Calculated properties

ordered SnZr₀.₅Ti₀.₅O₃ (R3m)
functional: LAK
remark: doubtful: it includes the strain energy of another functional's geometry
energy relative to the Pmm2 structure: -20.52 meV/atom

Cr₅FeSe₃Te₃ (P3m1), (0001) biaxial strain, ε = -1%
functional: r2SCAN
density of states within about 0.4 eV of the Fermi level: 0.603 states/eV per atom
spin polarisation near the Fermi level: 8.39 %
largest spin moment on one atom: 3.793 μB

rocksalt nickelous oxide
functional: LDA
remark: doubtful
lattice constant a: 4.048 Å
density: 7.477 g/cm³
mean distance to the nearest neighbour: 2.024 Å
experimental value: a = 4.173 Å (NaCl type (B1)), density = 6.809 g/cm³ (bunsenite, X-ray density)

indium monoantimonide (InSb) (P6₃/mmc)
functional: PET-OMat-S (machine-learned potential)
volume: 30 Å³ per atom
experimental value: InSb (F-43m): volume = 33.98 Å³/atom (diffraction)